GGA-PBEsol run on GaAlSeS2 (Cm) finished: formation enthalpy = -0.77 eV atom⁻¹
GGA-PBEsol run on scandium aluminum nitride (ScAlN2) (R-3m), neutral Al-site vacancy (V_{Al}), 28-site supercell finished: calculated largest energy gap near the Fermi level = 1.123 eV, calculated energy gap between occupied and unoccupied states = 0.000 eV
r2SCAN+rVV10 run on Sn4S5Se3 (P3m1) finished: calculated VBM–CBM gap = 1.15 eV [expt.: SnS1.25Se0.75 (alloy, P-3m1): optical gap 1.71 eV (300 K, piezoreflectance)]
rVV10 run on tantalum tin telluride (TaSnTe4) (P2/m), 2D form, 2-layer slab finished: cleaving energy = 0.43 J/m²
HSE06@PBE run on Hg2SiO4 (Fddd) finished: calculated lowest direct bandgap = 2.905 eV
LDA run on InBP2 (R3m), (11-20) surface, film 7.3 angstroms in thickness finished: ionization energy = 5.21 eV
PET-OMat-S (machine-learned potential) run on bcc Fe (Im-3m), (1 1 0) surface, film 4.0 angstroms in thickness finished: γ_surf = 2.57 J/m² [expt.: Fe (bcc, Im-3m): mean surface energy 2.1 J/m²]
vdW-DF-C09 run on zirconium titanium oxide (ZrTi3O8) (Cm), neutral O-site vacancy (V_{O}) (site 7 of 8), 36-site supercell (remark: doubtful) finished: total magnetic moment per cell = 0.314 Bohr magnetons, maximum site-projected spin moment = 0.134 Bohr magnetons